First-principles data

DFT (PBE) predicts that tetragonal ZrO2 has an average volume per atom of 11.5 Å³/atom. In the lab, it shows a volume of 11.13 Å³/atom (diffraction).
DFT (PBEsol) predicts that PdNiSi2 (Pmn21) has an average volume per atom of 13.3 Å³/atom.
PET-OMat-S (machine-learned potential) predicts that GdN (Fm-3m, cubic) has an average volume per atom of 15.5 Å³/atom. In the lab, it shows a volume of 15.62 Å³/atom (diffraction).
SevenNet-0 (machine-learned potential) predicts that TiAl3O6 (R3, rhombohedral) has an average volume per atom of 9.3 Å³/atom.
PBE+D3(BJ) predicts that SnGeS4 (P2/m) has an average volume per atom of 20.9 Å³/atom.
DFT (PBEsol) gives CuAu-ordered Al0.5Ga0.5As an average volume per atom of 22.8 Å³/atom.
MACE-MPA-0 (machine-learned potential) predicts that CuPt-ordered In0.5Al0.5P has an average volume per atom of 23.6 Å³/atom.
DFT (PBEsol) predicts that InAlO3 (R32, rhombohedral) has an average volume per atom of 10.6 Å³/atom.
DFT (PBE) gives AuCu2AsSe3S (Cm, monoclinic) an average volume per atom of 22.6 Å³/atom.
DFT (PBEsol) predicts that antifluorite Na2Se has an average volume per atom of 26.0 Å³/atom. Measurements on it find a volume of 26.31 Å³/atom (diffraction).
PET-OMat-S (machine-learned potential) gives ordered Cs1.5K4.5InAs3 (Pm, monoclinic) an average volume per atom of 36.6 Å³/atom.
PET-OMat-S (machine-learned potential) gives güggenite (MgCu2O3) an average volume per atom of 10.4 Å³/atom. Experiment gives MgCu2O3 (Pmmn) a volume of 9.94 Å³/atom (diffraction).
DFT (PBEsol) gives BiSbAsPO10 (P1, triclinic) an average volume per atom of 14.0 Å³/atom.
DFT (PBEsol) predicts that InTaO4 (Cmc21) has an average volume per atom of 12.9 Å³/atom. Measurements on InTaO4 (P2/c) find a volume of 11.98 Å³/atom (diffraction).
DFT (r2SCAN) gives TaTe4 (P4/mcc, tetragonal) an average volume per atom of 30.3 Å³/atom. When TaTe4 (P4cc) is measured, the volume is 28.89 Å³/atom (diffraction).
DFT (r2SCAN) predicts that NbAs (I41md, tetragonal) has an average volume per atom of 17.6 Å³/atom. Experimentally, it has a volume of 17.39 Å³/atom (diffraction).
DFT (PBE) predicts that AlH3 (Pnnm) has an average volume per atom of 9.8 Å³/atom. When it is measured, the volume is 9.52 Å³/atom (293 K, diffraction).
SCAN predicts that ZrHf5C3N3 (Cm, monoclinic) has an average volume per atom of 11.9 Å³/atom.
PET-MAD-S 1.6 (machine-learned potential) predicts that Al6P4SbAs (Cm, monoclinic) has an average volume per atom of 22.3 Å³/atom.
SevenNet-l3i5 (machine-learned potential) gives Si2GeN4 (P21/m, monoclinic) an average volume per atom of 11.3 Å³/atom.
PET-MAD-S 1.6 (machine-learned potential) predicts that InGa2Al2As5 (Cm) has an average volume per atom of 23.9 Å³/atom.
DFT (PBE) predicts that Hf2Nb4B3C2 (C2, monoclinic) has an average volume per atom of 13.3 Å³/atom.
PET-MAD-S 1.6 (machine-learned potential) gives ordered Ta0.5Nb0.5P2 (Cm, monoclinic) an average volume per atom of 16.0 Å³/atom.
DFT (PBE) gives TiNb (Cmmm, orthorhombic) an average volume per atom of 17.5 Å³/atom.
SevenNet-0 (machine-learned potential) gives ordered Si1.5Ge1.5N4 (C2, monoclinic) an average volume per atom of 10.6 Å³/atom.
MACE-MPA-0 (machine-learned potential) gives TiVO4 (Pc) an average volume per atom of 10.6 Å³/atom.
GFN1-xTB (tight binding) predicts that zinc blende Si0.5Ge0.5 (F-43m, cubic) has an average volume per atom of 23.1 Å³/atom.
MACE-MPA-0 (machine-learned potential) predicts that ordered YTa0.5Nb0.5O4 (P1, triclinic) has an average volume per atom of 12.4 Å³/atom.
DFT (LDA) predicts that Co2PdNi2 (I4mm) has an average volume per atom of 11.0 Å³/atom.
PET-OMat-S (machine-learned potential) gives TaNbWCo9 (R3m, rhombohedral) an average volume per atom of 11.9 Å³/atom.
DFT (PBE) gives HfTi2 (C2/m, monoclinic) an average volume per atom of 19.1 Å³/atom.
SevenNet-l3i5+D3(BJ) (machine-learned potential) predicts that ScCdInO4 (R3m, rhombohedral) has an average volume per atom of 14.0 Å³/atom.